First-principles data

## LaCoGe (space group P4/nmm)
r2SCAN results
volume: 21.1 Å3/atom
lab value: volume = 20.60 Å³/atom (diffraction)

## Al31SbN32 (space group P-43m)
r2SCAN results
volume: 10.7 Å3/atom

## Ag2AlBO4 (space group I-4)
r2SCAN results
volume: 10.9 Å3/atom

## Sn8Te7Se (space group R3m)
r2SCAN+rVV10 results
volume: 31.5 Å3/atom

## Nb15VN20 (space group Cm)
LDA results
volume: 10.7 Å3/atom

## GaV2O5 (space group P-1)
r2SCAN+U results
volume: 10.3 Å3/atom

## HfTi2Mn (space group F-43m)
r2SCAN results
volume: 17.8 Å3/atom

## Tm4RuCd3 (space group P4/mmm)
r2SCAN results
volume: 23.1 Å3/atom

## CuGeSiP3 (space group Cm)
LDA results
volume: 17.9 Å3/atom

## Cr2Rh4C (space group P-3m1)
r2SCAN results
volume: 12.0 Å3/atom

## Ba7ScW8O32 (space group P1)
PBEsol results
volume: 15.7 Å3/atom

## MnCoAl2 (space group I4/mmm)
PBEsol results
volume: 12.1 Å3/atom

## Ba2Cu3VS6 (space group C2/c)
HSEsol results
volume: 21.1 Å3/atom

## Pr12Ni6Ge (space group Im-3)
r2SCAN results
volume: 26.8 Å3/atom

## V6GaSn (space group Pm-3)
r2SCAN results
volume: 14.9 Å3/atom

## Ru5Ir (space group P-62m)
r2SCAN results
volume: 13.6 Å3/atom